DFT results

The (010) surface of BaNCSCl (space group P21/m) (11.4 Å film) was studied in PBE (remark: doubtful: it includes the strain energy of another functional's geometry), where its surface formation energy equals 0.2 J m⁻². Within PBE, ZrTiN(010) surface (space group Cmmm) (thickness t = 15.4 Å) is found to have a surface formation energy of 2.4 J m⁻². Within RPBE, Ag3Cd(0001) surface (space group P63/mmc) (thickness t = 9.6 Å) is found to have a vacuum work function of 4.3 eV. Within r2SCAN, a neutral As vacancy (next to 6 Ag and 3 Ca) in CaAgAs (space group P31m) (27-atom cell) is found to have a mean outward relaxation of the nearest neighbours around the defect of -0.116 Å and a max. displacement of host atoms of 0.154 Å. When Rb4Au7Sn2 (R-3m) is measured, the volume is 29.88 Å³/atom (diffraction). Within r2SCAN, Rb4Au7Sn2 (space group R-3m) is found to have a cell volume per atom of 30 Å³/atom. B1 MgS(001) surface (thickness t = 7.8 Å) was studied in AM05, where its computed minimum vertical band gap equals 3.201 eV. Experimentally, TaN (P-62m) has a = 5.185, c = 2.908 Å (ε, hexagonal, powder, Debye-Scherrer X-ray diffraction) and a density of 13800 kg/m³ (ε, hexagonal). ε-TaN (space group P-62m) was studied in PBEsol, where its a equals 5.184 Å, its lattice constant c equals 2.898 Å, its ρ_calc equals 14.40 g/cm³, its average distance from each atom to its closest neighbor equals 2.078 Å and its shortest interatomic distance equals 2.039 Å. Within r2SCAN, a neutral Ni monovacancy (V_{Ni}) in half-Heusler LuNiSb (relative to the pure elements, supercell of 24 atoms) (remark: doubtful: it includes the strain energy of another functional's geometry) is found to have a formation energy of 0.6 eV. Within MACE-MPA-0 (machine-learned potential), a neutral Mn monovacancy (V_{Mn}) in LaMnSi (space group P4/nmm) (relative to the pure elements, supercell of 24 atoms) is found to have a formation energy of 1.2 eV. O at the C position (O_{C}) in ScCrC2 (space group P63/mmc) (1 of 16 replaced) was studied in PBEsol, where its near-Fermi-level density of states (DOS, window half-width ≈ 0.4 eV) equals 0.498 states/eV per atom, its electron spin polarization in an energy window around E_F equals 6.15 %, its M_tot per cell equals 2.736 Bohr magnetons and its maximum atom-resolved spin moment equals 1.016 Bohr magnetons. Sc5InN6 (space group P2/m) was studied in HSEsol, where its computed largest energy gap near the Fermi level equals 1.513 eV and its computed HOMO-LUMO energy gap ΔE_HL equals 1.513 eV. Within WC, GaAl5N6(10-10) surface (space group P31m) (thickness t = 4.7 Å) is found to have an ionization energy of 5.4 eV. In experiments on Au (fcc, Fm-3m), the mean surface energy is 1.4 J/m² (solid surface tension). Within LDA, the (111) surface of Au (space group Im-3m) (16.2 Å film) (remark: doubtful: it includes the strain energy of another functional's geometry) is found to have a surface formation energy of 1.9 J m⁻². The (100) surface of GaSb (space group I-4m2) (5.4 Å film) was studied in PBEsol (remark: doubtful), where its surface formation energy equals 0.3 J m⁻². Within AM05, the neutral Si self-interstitial (Si_{i}) in Si4C3Ge (space group P-43m) (relative to the pure elements, supercell of 64 atoms) (remark: doubtful: it includes the strain energy of another functional's geometry) is found to have a formation energy of 1.8 eV. A neutral Na-on-Si antisite (Na_{Si}) in NaSi2 (space group P4132) (24 atoms/cell) was studied in PBEsol, where its computed HOMO-LUMO energy gap ΔE_HL equals 0.000 eV. Within MS2, bcc Nb(001) surface (thickness t = 4.9 Å) is found to have a near-Fermi-level density of states (DOS, window half-width ≈ 0.2 eV) of 0.907 states/eV per atom. Within MS2, Mo substituting for V in Ti3V2Si3 (space group P63/mcm) (1 in 8) (remark: doubtful: it includes the strain energy of another functional's geometry) is found to have a substitution energy of 0.3 eV. Within PBE, BiSb3Se3Te3(010) surface (space group Cm) (thickness t = 4.2 Å) is found to have an average distance from each atom to its closest neighbor of 2.681 Å, a geometric slab thickness excluding atomic radii of 5.087 Å and a shortest interatomic distance of 2.573 Å. TiGe2O6 (space group C2) was studied in MACE-MPA-0 (machine-learned potential), where its v_t (polycrystal) equals 2.463 km/s and its Debye temperature (elastic) equals 318.4 K. Experimentally, GaAl2N3 (alloy, P63mc) has a band gap of 4.87 eV (film, optical transmittance and reflectance). GaAl2N3 (space group P63mc) was studied in r2SCAN+D3(BJ), where its computed largest energy gap near the Fermi level equals 3.890 eV and its computed HOMO-LUMO energy gap ΔE_HL equals 3.890 eV. Within PBE, FeNiSi2(001) surface (space group P21) (thickness t = 4.5 Å) (remark: doubtful) is found to have an ionization energy of 4.9 eV. Within AM05, LiBeAs(100) surface (space group P4/nmm) (thickness t = 9.4 Å) (remark: doubtful: it includes the strain energy of another functional's geometry) is found to have a surface formation energy of 0.8 J m⁻². MgCdS2O8 (space group Amm2) was studied in r2SCAN+D4 (remark: doubtful: it includes the strain energy of another functional's geometry), where its formation energy from the elements equals -1.9 eV atom⁻¹. Sr2RuFeO6 (space group Fm-3m) was studied in PBE (remark: not the ground state), where its electron spin polarization in an energy window around E_F equals 32.98 % and its maximum atom-resolved spin moment equals 3.448 Bohr magnetons. SnSi5(11-20) surface (space group P3m1) (7.9 Å film with H-terminated surfaces) was studied in revPBE, where its EA equals 3.4 eV. Within MACE-MPA-0 (machine-learned potential), Zn at the Mn position (Zn_{Mn}) in MnFeNi6 (space group Fm-3m) (1 of 4 replaced) is found to have a substitution energy of 0.0 eV. Within PBEsol, the (11-20) surface of MgZnSSe (space group R3m) (6.0 Å film) is found to have an EA of 3.4 eV. Within PET-OMat-S (machine-learned potential), SeS3 (space group Im-3m) (remark: doubtful: the cell and its end members may not have kept one structure) is found to have a mixing energy relative to Se and S in the Pm-3m structure of 10.44 meV atom⁻¹. CrTaO4 (space group Cmmm) was studied in PET-OMat-S (machine-learned potential), where its lowest q = 0 optical phonon frequency ν_opt (minus sign if imaginary) equals 43.21 1/cm. AgIr (space group P4/mmm) was studied in PBEsol (remark: doubtful: the cell and its end members may not have kept one structure), where its mixing energy relative to Ir and Ag in the Fm-3m structure equals 575.0 meV atom⁻¹. Within PBEsol, beta-CsCrCl3(100) surface (thickness t = 12.4 Å) (remark: not the ground state) is found to have a maximum atom-resolved spin moment of 3.306 Bohr magnetons.